gamma-Ni31Si12 by r2SCAN+D3 => aggregate shear modulus 79.9 GPa, isotropic modulus of elasticity E 215 GPa, isotropic Poisson's ratio 0.346, elastic constant C11 356 GPa, elastic constant C12 189 GPa, elastic constant C13 164 GPa; vs experiment: Ni31Si12 (P321): Young's modulus = 177 GPa (average for polycrystalline thin film)
TiAg2Cs2S4 (P42/mcm, no. 132) by BLYP => average volume per atom 31.6 Å³ per atom; vs experiment: volume = 27.35 Å³/atom (153 K, diffraction)
NiYGe3 (Cmmm, no. 65) by r2SCAN+rVV10 => longitudinal sound speed c_l 5.46 km/s, transverse sound speed c_T 3.21 km/s, θ_Debye 405 K; vs experiment: Debye temperature = 236 K (from the heat capacity, on a single crystal)
orthorhombic BWO (Pca21, no. 29) by DFT-LDA => average volume per atom 13.0 Å³ per atom; vs experiment: volume = 13.55 Å³/atom (diffraction)